RbCuO2 [C2/c]
functional: N12
computed smallest direct gap: 1.411 eV

MgSnF6 [R-3]
functional: HSE12
computed smallest direct gap: 8.387 eV

K2Na2HgAs2 [R-3m]
functional: r2SCAN+D4+SOC
computed smallest direct gap: 1.000 eV

Zr2SSe3 [Pmn2_1], nanosheet, 4-layer slab
functional: HSE06+D3
computed smallest direct gap: 1.087 eV

HfSeH2 [R-3m], sheet, 2 layers
functional: HSE12s+SOC
computed smallest direct gap: 1.648 eV
hole mass (harmonic mean over directions): 0.420 m_e

In2Ga3PSb4 [R3m], (11-20) surface plane, 8.7-Å-thick slab
functional: GGA-PBEsol
computed smallest direct gap: 0.842 eV

Pb2CdS3 [Immm]
functional: WC
computed smallest direct gap: 1.149 eV

InBiTe2 [R3m], (11-20) surface, 13.1 Å film
functional: r²SCAN
computed smallest direct gap: 0.823 eV

Rb2Cd2OSe2 [C2/m], (010) surface plane, 8.5-Å-thick slab
functional: HISS
computed smallest direct gap: 2.762 eV

RbZnP [P-6m2], (11-20) surface plane, 10.1-Å-thick slab
functional: HSE06
computed smallest direct gap: 1.807 eV

CdHg2Zn2S5 [R3m], (11-20) surface plane, 8.0-Å-thick slab
functional: HSEsol+SOC
computed smallest direct gap: 2.237 eV

InAl3P3Sb [R3m], (11-20) surface, 6.1 Å film
functional: HSE06
computed smallest direct gap: 0.761 eV

MgZn4O5 [Immm], (010) surface plane, 8.5-Å-thick slab
functional: HISS
computed smallest direct gap: 3.733 eV
expt.: Zn0.8Mg0.2O (alloy, Fm-3m): smallest direct gap = 4.73 eV (film, abstract says band gap)

NaTlO2 [I4_1/amd]
functional: HSE06
computed smallest direct gap: 2.690 eV

SnFBr [P2_1/m], nanosheet, 3-layer slab
functional: HSEsol
computed smallest direct gap: 4.178 eV

RbLiTeCl6 [P312], (11-20) surface plane, 6.6-Å-thick slab
functional: HSE12s
computed smallest direct gap: 2.900 eV